Simulation summary

Rb$_{2}$CoF$_{4}$ (#139), spins alternating (110) planes; PBEsol; a 4.132 angstrom; unit-cell parameter c 13.50 angstrom; ρ 4.405 g/cm3; nearest-neighbor distance averaged over all atoms 2.248 angstrom; vs experimental value: Rb2CoF4 (K2NiF4 type, I4/mmm): a = 4.135, c = 13.67 Å
γ-Si$_{3}$N$_{4}$; HSE06; a 7.708 angstrom; ρ 4.070 g/cm3; nearest-neighbor distance averaged over all atoms 1.798 angstrom; min. N–1NN distance 1.768 angstrom; longest N–neighbour distance in the first coordination sphere 1.871 angstrom; vs experimental value: a = 7.735 Å (cubic spinel (c-Si3N4), 300 K, synchrotron x-ray powder diffraction), density 4.03 g/cm³ (γ, spinel)
Rb$_{2}$AgTlF$_{6}$ (#12), +1% uniaxial strain along [100]; HSE06; a 11.21 angstrom; b lattice parameter 6.355 angstrom; unit-cell parameter c 6.513 angstrom; ρ 5.274 g/cm3; nearest-neighbor distance averaged over all atoms 2.330 angstrom; min. F–1NN distance 2.170 angstrom
VCu$_{2}$ (#71); PBEsol; a 2.444 angstrom; b lattice parameter 3.847 angstrom; unit-cell parameter c 7.536 angstrom; ρ 8.344 g/cm3; nearest-neighbor distance averaged over all atoms 2.444 angstrom
BaSr$_{2}$Ti$_{3}$O$_{9}$ (#164), +1.6% uniaxial strain along [11-20]; r2SCAN; a 5.584 angstrom; unit-cell parameter c 6.801 angstrom; ρ 5.374 g/cm3; nearest-neighbor distance averaged over all atoms 2.130 angstrom; min. Ba–1NN distance 2.792 angstrom; longest Ba–neighbour distance in the first coordination sphere 2.833 angstrom
Ti$_{8}$Al$_{4}$CN$_{3}$ (#164), -3% uniaxial strain along [1-100]; r2SCAN; a 2.936 angstrom; unit-cell parameter c 27.48 angstrom; ρ 4.335 g/cm3; nearest-neighbor distance averaged over all atoms 2.247 angstrom; min. Al–1NN distance 2.819 angstrom; longest Al–neighbour distance in the first coordination sphere 3.015 angstrom
Li$_{2}$CaAg$_{2}$As$_{2}$ (#166), +0.75% uniaxial strain along [0001]; r2SCAN; a 4.443 angstrom; unit-cell parameter c 23.24 angstrom; ρ 5.260 g/cm3; nearest-neighbor distance averaged over all atoms 2.693 angstrom; min. Ag–1NN distance 2.597 angstrom; longest Ag–neighbour distance in the first coordination sphere 2.737 angstrom
W2RuAg (Pmm2), at 4 GPa; r2SCAN; a 2.783 angstrom; b lattice parameter 4.471 angstrom; unit-cell parameter c 4.868 angstrom; ρ 15.80 g/cm3; nearest-neighbor distance averaged over all atoms 2.750 angstrom; mean Ru-site bond distance (CN = 12) 2.776 angstrom
Fe$_{2}$Co$_{3}$Ga (#164), +2% biaxial strain in the (0001) plane; PBEsol; a 4.052 angstrom; unit-cell parameter c 9.656 angstrom; ρ 8.663 g/cm3; nearest-neighbor distance averaged over all atoms 2.395 angstrom; min. Co–1NN distance 2.374 angstrom; longest Co–neighbour distance in the first coordination sphere 2.840 angstrom
Hf2NbMo3 (R-3m), -1% biaxial strain in the (0001) plane; r2SCAN; a 5.297 angstrom; unit-cell parameter c 13.46 angstrom; ρ 11.24 g/cm3; nearest-neighbor distance averaged over all atoms 2.814 angstrom; min. Nb–1NN distance 2.715 angstrom; longest Nb–neighbour distance in the first coordination sphere 2.715 angstrom
Sn4Mg2S3Se3 (C2/m), at 6 GPa; r2SCAN; a 20.76 angstrom; b lattice parameter 3.932 angstrom; unit-cell parameter c 6.825 angstrom; ρ 5.405 g/cm3; nearest-neighbor distance averaged over all atoms 2.732 angstrom; mean Mg-site bond distance (CN = 6) 2.664 angstrom
TiReS$_{4}$ (#164), at 2 GPa; rev-vdW-DF2; a 3.255 angstrom; unit-cell parameter c 23.00 angstrom; ρ 5.701 g/cm3; nearest-neighbor distance averaged over all atoms 2.404 angstrom; min. Ti–1NN distance 2.399 angstrom; longest Ti–neighbour distance in the first coordination sphere 2.428 angstrom
Ge$_{6}$Si$_{5}$C$_{3}$ (#8), at 2 GPa; r2SCAN; a 25.55 angstrom; b lattice parameter 3.564 angstrom; unit-cell parameter c 5.126 angstrom; ρ 4.439 g/cm3; nearest-neighbor distance averaged over all atoms 2.059 angstrom; min. Si–1NN distance 1.903 angstrom
Mo$_{10}$CuRhAl$_{4}$ (#121); r2SCAN; a 6.907 angstrom; unit-cell parameter c 10.05 angstrom; ρ 8.545 g/cm3; nearest-neighbor distance averaged over all atoms 2.512 angstrom
InPSTe$_{2}$ (#44), at 1 GPa; r2SCAN; a 3.960 angstrom; b lattice parameter 5.714 angstrom; unit-cell parameter c 23.45 angstrom; ρ 5.421 g/cm3; nearest-neighbor distance averaged over all atoms 2.696 angstrom; min. S–1NN distance 2.618 angstrom
TiCrIrZn (#216), spins parallel; PBEsol; a 6.041 angstrom; ρ 10.77 g/cm3; nearest-neighbor distance averaged over all atoms 2.616 angstrom
NaGaAs (#12); PBEsol; a 9.727 angstrom; b lattice parameter 3.988 angstrom; unit-cell parameter c 7.221 angstrom; ρ 4.032 g/cm3; nearest-neighbor distance averaged over all atoms 2.644 angstrom; lattice parameter β (conventional cell) 99.71 degrees
Mn$_{2}$CoGe (#123), -3% biaxial strain in the (001) plane; PBEsol; a 3.468 angstrom; unit-cell parameter c 3.729 angstrom; ρ 8.937 g/cm3; nearest-neighbor distance averaged over all atoms 2.453 angstrom; min. Co–1NN distance 2.453 angstrom; longest Co–neighbour distance in the first coordination sphere 2.546 angstrom
B$_{6}$As$_{5}$Sb (#6), -2% biaxial strain in the (100) plane; HSE06; a 5.985 angstrom; b lattice parameter 3.359 angstrom; unit-cell parameter c 8.233 angstrom; ρ 5.631 g/cm3; nearest-neighbor distance averaged over all atoms 2.046 angstrom; min. As–1NN distance 2.019 angstrom
LaTiNi$_{2}$Ge$_{2}$ (#164); r2SCAN; a 4.109 angstrom; unit-cell parameter c 7.106 angstrom; ρ 7.184 g/cm3; nearest-neighbor distance averaged over all atoms 2.563 angstrom
SrFe$_{2}$Se$_{4}$ (#87); PBEsol; a 7.562 angstrom; unit-cell parameter c 5.186 angstrom; ρ 5.770 g/cm3; nearest-neighbor distance averaged over all atoms 2.380 angstrom; min. Se–1NN distance 2.237 angstrom; longest Se–neighbour distance in the first coordination sphere 2.237 angstrom
Cs2UO4 (Cmmm); HSE06; a 9.308 angstrom; b lattice parameter 11.31 angstrom; unit-cell parameter c 3.573 angstrom; ρ 5.011 g/cm3; nearest-neighbor distance averaged over all atoms 2.299 angstrom; min. Cs–1NN distance 3.006 angstrom; vs experimental value: Cs2UO4 (I4/mmm): density 6.59 g/cm³ (ceramic, 298 K, theoretical density from X-ray lattice parameters, spark plasma sintered sample, powder XRD)
Ti6MnCo (I4/mmm), at 1.5 GPa; r2SCAN; a 4.201 angstrom; unit-cell parameter c 13.48 angstrom; ρ 5.599 g/cm3; nearest-neighbor distance averaged over all atoms 2.622 angstrom; min. Mn–1NN distance 2.558 angstrom; longest Mn–neighbour distance in the first coordination sphere 2.558 angstrom
Hf3TiRh4Si4 (Pm); r2SCAN; a 6.438 angstrom; b lattice parameter 3.876 angstrom; unit-cell parameter c 7.366 angstrom; ρ 10.01 g/cm3; nearest-neighbor distance averaged over all atoms 2.523 angstrom; lattice parameter β (conventional cell) 90.24 degrees